Computed values

- NaAgAsCl6 in #5: PBEsol calculated electronic band gap 0.00 eV
- TaNbC in #2: PBEsol+DMFT maximum long-time d-shell magnetic moment in the paramagnetic phase 0.063 μB, instantaneous d-shell moment (maximum over sites) 1.679 μB, quasiparticle mass enhancement factor m*/mb 1.043
- ordered Mg0.8Zn0.2Se in #160, +1.5% [1-100] uniaxial strain: PBEsol (remark: without LO-TO splitting) highest phonon wavenumber at q = 0 (without LO–TO splitting) 326 cm-1
- Na2SrSiO4 in I-42m: SevenNet-l3i5 (machine-learned potential) lowest Γ-point phonon frequency excluding acoustic modes (imaginary reported as negative) 67.51 cm-1
- Si2C in I-4m2: WC near-Fermi-level density of states (DOS, window half-width ≈ 0.2 eV) 0.174 states/eV per atom
- AlN in #136, biaxial ε∥ = +2%, (110) plane: GLLB-SC calculated direct band gap 5.841 eV; vs measured: AlN (F-43m): smallest direct gap 5.93 eV (film, spectroscopic ellipsometry)
- ordered ZnSnP1.5Sb0.5 in #5: r2SCAN+SOC formation energy -0.20 eV/atom
- Pd4Mg3Al in #139: PBEsol cell volume per atom 15.1 Å3/atom
- In2Al3N5 in I-4m2, on the lattice of In2Ga3N5: r2SCAN0 calculated electronic band gap 3.01 eV
- In4NAs3 in #160, biaxial ε∥ = -0.8%, (0001) plane: r2SCAN near-Fermi-level density of states (DOS, window half-width ≈ 0.2 eV) 0.084 states/eV per atom, strain energy per atom 1.232 meV atom⁻¹, half-trace of the in-plane stress tensor (compression negative) -0.994 GPa
- VPd2Au in #69: r2SCAN formation energy -0.28 eV/atom
- RuPtO4 in #65, at p = 2 GPa: r2SCAN longest Ru–neighbour distance in the first coordination sphere 1.976 Å, change in cell volume -0.733 %
- Sc2MnAuC in P4/mmm, at 2 GPa: PBEsol (remark: not the ground state) magnetization M 0.00 Bohr magnetons per atom
- Sc2Si2O7 in #14: r2SCAN+D3(BJ) (remark: doubtful: it includes the strain energy of another functional's geometry) formation energy -3.48 eV/atom
- ordered Fe3Ga1.5Al0.5V in #71: MACE-MPA-0 (machine-learned potential) Hill-averaged shear modulus GH 93.65 GPa, E_VRH 239.6 GPa, maximum zone-centre vibrational frequency of the computational cell 319.8 cm-1, enthalpy of mixing ΔH_mix from the Fm-3m end members Fe2GaAl and Fe2GaV -4.756 meV atom⁻¹, Hill-averaged Poisson ratio 0.279, longitudinal sound velocity vl (polycrystalline) 6.280 km/s
- CaAl2La in #225: PBEsol (remark: without LO-TO splitting) highest phonon wavenumber at q = 0 (without LO–TO splitting) 226 cm-1
- Li2TiN2 in #164: HSE06 calculated direct band gap 2.586 eV
- VP4 in #15, biaxial ε∥ = -1.6%, (100) plane: HSE06 cell volume per atom 15.0 Å3/atom
- VPt2 in #139: PET-MAD-S 1.6 (machine-learned potential) formation energy -0.50 eV/atom; vs measured: VPt2 (Immm): formation enthalpy -111.6 kJ/mol, or -0.3856 eV/atom (direct synthesis calorimetry at 1473 K)
- Au2CuSn in R3m, -0.5% biaxial strain in the (10-10) plane: vdW-DF-cx cell volume per atom 18.9 Å3/atom
- KBiS2 in R3m, at 3 GPa: r2SCAN cell volume per atom 25.8 Å3/atom; vs measured: KBiS2 (R-3m) at ambient pressure: volume 27.18 Å³/atom (293 K, diffraction)
- CsHS in #11: AM05 lowest Γ-point phonon frequency excluding acoustic modes (imaginary reported as negative) 24.53 cm-1
- Pd3Pt2AuIn6 in Immm: optPBE-vdW (remark: doubtful) enthalpy of mixing ΔH_mix from the Fm-3m end members PdPtIn2 and PdAuIn2 -1.330 meV atom⁻¹
- TiAl7 in P2/m: EAM (force field) lowest Γ-point phonon frequency excluding acoustic modes (imaginary reported as negative) 73.34 cm-1